- BaCaHfSnO6 (space group I-4, #82): PBEsol effective mass of electrons 0.39 mₑ
- calcium chloride, (111)-cut slab, around 8 Å in thickness: HSE06@PBE valence band maximum below the vacuum level 8.31 eV
- HfWO5 (space group Pm): CHGNet 0.3.0 (machine-learned potential) volume 14.2 Å^3/atom
- CuPd2PAs (space group Pmm2, #25): PBEsol density of electronic states g(E) within roughly 0.4 eV on either side of the Fermi level 0.583 states/eV per atom, energy of mixing ΔE_mix (reference states: Cu3PAs and Pd3PAs, both in space group Pmm2) 18.85 meV/atom
- GST124 (10-11) surface (space group R-3m, #166), thickness t = 7.6 Å: PBEsol specific surface energy 0.34 J/m²
- FeBC (space group P6_3mc, #186): LDA density of electronic states g(E) within roughly 0.2 eV on either side of the Fermi level 0.598 states/eV per atom, spin polarization around the Fermi energy -21.33 %, maximum local spin moment 2.221 μ_B
- RuPtPd4Bi6 (space group R-3, #148): PET-OMat-S (machine-learned potential) incompressibility 90 GPa
- GeSiO4 (space group P2_1/c, #14): r2SCAN volume 8.5 Å^3/atom
- PtNiSi2 (110) surface (space group P4mm, #99), thickness t = 4.6 Å: PBE density of electronic states g(E) within roughly 0.2 eV on either side of the Fermi level 0.240 states/eV per atom
- Hf3NbO8 (space group I-42m, #121), neutral oxygen vacancy (V_O) (4-fold site), 24-atom supercell: PBE displacement d_max of the most displaced host atom 0.331 Å
- fcc cobalt (111) surface, thickness t = 6.1 Å: PBE electron work function 4.97 eV [experiment: Co (fcc, Fm-3m): work function 5 eV]
- D023 zirconium trialuminide (100) surface, thickness t = 10.0 Å: PBEsol specific surface energy 1.87 J/m²
- SnGeSi2O8 (space group P1, #1): r2SCAN direction-averaged hole mass m_h (harmonic mean) 2.371 mₑ
- wurtzite mercury selenide (space group P6_3mc, #186): PET-MAD-S 1.6+D3(BJ) (machine-learned potential) volume 29.3 Å^3/atom [experiment: HgSe (F-43m): volume 28.07 Å³/atom (diffraction)]
- Ga2AlAsSb2 (100) surface (space group Imm2, #44), thickness t = 8.6 Å: SCAN (remark: doubtful: it includes the strain energy of another functional's geometry) specific surface energy 0.64 J/m²
- PbSi5 (110) surface (space group C2/m, #12), thickness t = 7.8 Å: PBEsol specific surface energy 0.99 J/m²
- yttrium niobate (001) surface (space group P2/c, #13), thickness t = 8.0 Å: LDA valence band maximum below the vacuum level 7.36 eV
- ZrTiN2O (space group Cc, #9), neutral nitrogen vacancy (V_N) (site 2 of 2), 30-atom supercell, referenced to the pure elements: PBE defect formation enthalpy ΔH_f 2.69 eV
- KMo2AgC2 (space group P-6m2, #187), neutral silver vacancy (V_Ag), 24-atom supercell, referenced to the pure elements: PBEsol defect formation enthalpy ΔH_f 1.65 eV
- GaB2Al3N6 (space group P31m): PET-MAD-S 1.6 (machine-learned potential) volume 8.9 Å^3/atom
- B2 MgAu (110) surface (space group Pm-3m, #221), thickness t = 4.7 Å: PBEsol (remark: doubtful: it includes the strain energy of another functional's geometry) specific surface energy 0.97 J/m²
- GaCl2 (space group Pnna), (001) surface, 9.5 Å film: WC EA 2.96 eV
- Cd3HgZn2Se6 (space group P3m1), neutral Se vacancy (site 3 of 6), 36-atom cell, from the pure elements: PET-OMat-S (machine-learned potential) defect formation enthalpy ΔH_f 1.65 eV
- L10 NiCu (110) surface, thickness t = 7.0 Å: PBEsol electron work function 4.94 eV